crystal  space group  case  method  remark  result  experiment
CTe2 (carbon ditelluride)  Pbcn  (001) biaxial strain, ε = +1.2%  LDA  -  calculated band gap 1.17 eV  -
Zn2CuCdSe4  I-42m  -  PET-OMat-S (machine-learned potential)  -  bulk modulus 54 GPa  -
PtFe2Mn  I-4m2  -  LDA  not the ground state; doubtful  density of states within about 0.2 eV of the Fermi level 1.156 states/eV per atom; mean Fermi velocity 2.640 10⁵ m/s; spin polarisation near the Fermi level -19.37 %; largest spin moment on one atom 2.095 μB; magnetocrystalline anisotropy (positive for an easy axis) -0.458 meV/atom; magnetocrystalline anisotropy per volume (positive for an easy axis) -6.377 MJ/m³  -
VWS3Se  P3m1  -  r2SCAN+D3(BJ)  -  net moment 0.16 μB per atom  -
BiSnCu  R-3m  at a pressure of 1.5 GPa  LDA  -  volume 22.8 Å³ per atom  -
Al6CuCoPt4  I4/mmm  (001) biaxial strain, ε = +1%  PET-OMAD-S (machine-learned potential)  -  energy relative to the unstrained cell 0.999 meV/atom; mean in-plane stress, positive in tension 1.245 GPa  -
AlIrTaLi  F-43m  -  r2SCAN  -  hole mass (harmonic mean over directions) 0.299 m_e  -
Ta4B3P  R-3m  -  optPBE-vdW  -  volume 13.4 Å³ per atom  -
Nb2TiSi3Ge3  C2  -  PBEsol  -  energy of formation -0.56 eV per atom  -
Ni2Au2TeO6  C2/m  at the lattice parameters of Ag2Ni2TeO6  HSE06  -  calculated band gap 0.00 eV  -
MnAu2Ag6  P-1  -1% uniaxial strain along [100]  v2-sregTM  -  net moment 0.47 μB per atom  -
In3ScC3  P6_3/mmc  at the lattice parameters of ScGa3C3  evGW0@r2SCAN  -  calculated smallest direct gap 1.352 eV  -
Cu2VGe  I4/mmm  -  PBEsol  -  volume 12.7 Å³ per atom  -
Rb4HfS4  I-42m  -  LDA  -  calculated band gap 2.13 eV  -
RhNaBr6  R-3  -  AM05  -  calculated band gap 0.00 eV  -
Mg4PdAu2  R-3m  -  r2SCAN  -  density of states within about 0.2 eV of the Fermi level 0.304 states/eV per atom  -
CdAl2O4  R3m  -  r2SCAN  -  calculated smallest direct gap 2.712 eV  -
InPd2RuMg3Ge2  Amm2  -  PBEsol  -  energy of formation -0.44 eV per atom  -
Tl2O (dithallium oxide)  -  atomically thin sheet  r2SCAN  -  electron affinity 3.75 eV  -
Sb3Ga2P2As3  Cm  -  PBEsol  -  energy of formation 0.07 eV per atom  -
tetradymite (Bi2Te2S)  R-3m  +4.5% shear strain between [1-100] and [0001]  HSE06+D3  -  calculated smallest direct gap 0.700 eV; energy relative to the unstrained cell 2.249 meV/atom; shear stress 0.429 GPa  unstrained Bi2Te2S (R-3m): band gap 0.22 eV (polycrystal, from the Seebeck coefficient against temperature)
Si5Ge6C  P3m1  -  r2SCAN  -  calculated band gap 0.00 eV  -
Sb3Ga3N5As  P3m1  -  HSE06+D3(BJ)  -  density of states within about 0.4 eV of the Fermi level 0.152 states/eV per atom  -
Nb2VTiS8  P-3m1  -  PBEsol+SOC  -  net moment 0.08 μB per atom  -
Zr6N  P-31m  -  r2SCAN  -  density of states within about 0.2 eV of the Fermi level 0.770 states/eV per atom  -
CoNb  Pm-3m  -  MS1  -  calculated band gap 0.00 eV  -
GaAl6NAs6  Cm  -2.4% uniaxial strain along [100]  r2SCAN  -  longest distance from N to its first shell of neighbours 2.165 Å; mean transverse strain 0.768 %  -
Cu2Fe5V  I4/mmm  -  WC  doubtful  density of states within about 0.2 eV of the Fermi level 0.876 states/eV per atom; spin polarisation near the Fermi level -35.57 %; largest spin moment on one atom 2.338 μB  -
W4S2Te3Se3  Pm  -  r2SCAN+rVV10  -  hole mass (harmonic mean over directions) 0.948 m_e; shear modulus (Hill average) 37.27 GPa; Young's modulus (Hill average) 89.33 GPa; Poisson's ratio (Hill average) 0.199  -
AmRbO2F2  R-3m  -  HSE06  doubtful: the run may have ended in a false, metastable or unconverged electronic or spin state  largest spin moment on one atom 3.544 μB  -
CaBeO2  I-42d  -  PBEsol  -  onset of strong absorption (10 per μm) 5.647 eV; reflectance at 589 nm 10.91 %; refractive index at 589 nm 1.986; extinction coefficient at 589 nm 0.000; refractive index at 193 nm 2.563; extinction coefficient at 193 nm 0.706  -
Lu2Pb2O7  Fd-3m  -  r2SCAN  -  density 9.826 g/cm³; mean distance to the nearest neighbour 2.192 Å; lattice constant a 10.58 Å; mean distance from the Pb site to its 6 nearest neighbours 2.154 Å  -